| Crystal | Symmetry | Case | Theory | Result | experimental value |
|---|---|---|---|---|---|
| MAX-phase AlTi2N | - | - | PBE | N(E) within ~0.4 eV of E_F 0.444 states/eV per atom | - |
| AuNi | No. 12 | - | EAM (force field) | mean atomic volume 14.0 Å³ per atom | - |
| NiPdCo | No. 156 | - | PET-OMat-S (machine-learned potential) | frequency of the lowest Γ-point optical mode (negative values denote imaginary frequencies) 92.35 cm^-1 | - |
| Mg8Ca3Sr | No. 156 | - | WC | N(E) within ~0.4 eV of E_F 0.698 states/eV per atom | - |
| 2H-copper gallium oxide | No. 194 | (10-10) surface, slab thickness = 5.1 Å | PET-MAD-S 1.6 (machine-learned potential) | E_surf 0.82 J m-2 | - |
| rock-salt PbTe | Fm-3m | - | rev-vdW-DF2 | isotropic aggregate V_P 3.069 km/s; aggregate shear-wave velocity V_S 1.789 km/s; elastic Debye temperature θ_D 178.9 K | longitudinal speed of sound 2807 m/s, transverse speed of sound 1600 m/s, or 1.6 km/s (NaCl type), Debye temperature 125 K (cubic, single crystal) |
| HZO | No. 88 | (110) surface, slab thickness = 3.6 Å | PET-OMat-S+D3(BJ) (machine-learned potential) | E_surf 1.19 J m-2 | - |
| SnRuPbBaO6 | No. 82 | - | MACE-MPA-0 (machine-learned potential) | mean atomic volume 13.8 Å³ per atom | - |
| NiLaBN | No. 129 | - | PBE | a-axis length 3.750 angstrom; c-axis lattice parameter 7.453 angstrom | a = 3.73 Å |
| VTiC2 | No. 166 | (10-10) surface, slab thickness = 4.3 Å | PBE | average nearest-neighbor distance ⟨d_NN⟩ 1.963 angstrom; film thickness (nucleus to nucleus) 3.616 angstrom; shortest nearest-neighbor distance 1.874 angstrom | - |
| Ta3CN2 | No. 8 | - | SevenNet-l3i5 (machine-learned potential) | heat of formation -0.86 eV per atom | - |
| TaMoN2 | P-3m1 | (10-10) surface, 9.9 Å film | PBE | electron work function 4.21 eV | - |